Computed values

| Formula | Space group | Case | Theory | V/N [Å^3/atom] | measured |
|---|---|---|---|---|---|
| W2MoO9 | Cmmm | - | PBE | 15.2 | - |
| Cu2ReMoO6 | R-3 | - | MACE-MPA-0 (machine-learned potential) | 11.2 | - |
| stannite-type copper cadmium tin sulfide | - | - | CHGNet 0.3.0 (machine-learned potential) | 21.7 | - |
| In3AlN4 | R3m, no. 160 | -0.8% biaxial strain in the (0001) plane | CHGNet 0.3.0+D3(BJ) (machine-learned potential) | 14.2 | - |
| LuRuB | P-62m, no. 189 | - | PET-MAD-S 1.6 (machine-learned potential) | 14.0 | - |
| silica | Fddd, no. 70 | +1% biaxial strain in the (001) plane | PET-OMAD-S (machine-learned potential) | 14.0 | unstrained SiO2 (P3221): volume = 12.57 Å³/atom (diffraction) |
| tantalum phosphide | P-6m2, no. 187 | -1.2% biaxial strain in the (0001) plane | PBE | 15.7 | - |
| Er5Pr3Ni2Sn2 | F-43m | - | PBE | 26.7 | - |
| ScTlS2 | P63/mmc | - | optB88-vdW | 23.2 | - |
| BaAl2HfO6 | P4/mmm, no. 123 | at 1.5 GPa | AM05 | 10.4 | - |
| CdZnGe4O10 | Amm2, no. 38 | - | MACE-MPA-0 (machine-learned potential) | 11.8 | - |
| ScYLu2O6 | R32 | at 4.5 GPa | PBEsol | 12.8 | - |
| ZrPtAs2Cl2 | P2/m, no. 10 | - | PBE | 22.8 | - |
| La2YLuO6 | Pm | -2% uniaxial strain along [001] | MACE-MPA-0+D3(BJ) (machine-learned potential) | 14.7 | - |
| InGaAl2N4 | P3m1, no. 156 | -0.5% uniaxial strain along [1-100] | PBEsol | 11.9 | - |
| GeSi4C5 | I-4, no. 82 | -2% uniaxial strain along [110] | PET-MAD-S 1.6+D3(BJ) (machine-learned potential) | 10.4 | - |
| Cu3SSe2 | P4/nmm, no. 129 | - | LDA | 16.8 | - |
| V6BC3 | Amm2, no. 38 | - | PBEsol | 9.1 | - |
| Ge5Sn | P2/m, no. 10 | -1.2% biaxial strain in the (001) plane | PBEsol | 24.4 | - |
| T′-lanthanum cuprate | - | - | PBEsol | 14.0 | La2CuO4 (Cmce): volume = 13.63 Å³/atom (diffraction) |
| magnetite (Fe3O4) | Fd-3m | +0.8% biaxial strain in the (001) plane | SevenNet-0 (machine-learned potential) | 11.3 | unstrained Fe3O4 (Fd-3m): volume = 10.57 Å³/atom (diffraction) |
| Ta3WO8 | P2/m | - | PBE | 11.8 | - |
| ZrPt2NiGe4 | Pm, no. 6 | - | PET-OMat-S (machine-learned potential) | 17.1 | - |
| TaRuCN | Pmm2, no. 25 | at 4 GPa | MACE-MPA-0 (machine-learned potential) | 10.3 | - |
| A15 Mo3Ga | Pm-3n | at 1.5 GPa | LDA | 14.6 | Mo3Ga (Pm-3n) at ambient pressure: volume = 15.11 Å³/atom (300 K, diffraction) |
| RbOs2S6 | Fd-3m | - | PET-OMat-S (machine-learned potential) | 25.0 | - |
| HfSn3S8 | P-3m1 | - | rev-vdW-DF2 | 23.0 | - |
| IrNi3GeSi3 | Pm | - | PET-OMat-S (machine-learned potential) | 13.2 | - |
| GeSb2Se4 | I-4m2 | at 4 GPa | WC | 24.6 | - |
| AlBN2 | P3m1 | - | PET-MAD-S 1.6 (machine-learned potential) | 8.2 | - |
| NiFe | R-3m, no. 166 | - | PBE | 11.3 | NiFe (P4/mmm): volume = 11.49 Å³/atom (diffraction) |
| Pt2GeSi | Pmn21, no. 31 | - | PBEsol | 15.5 | - |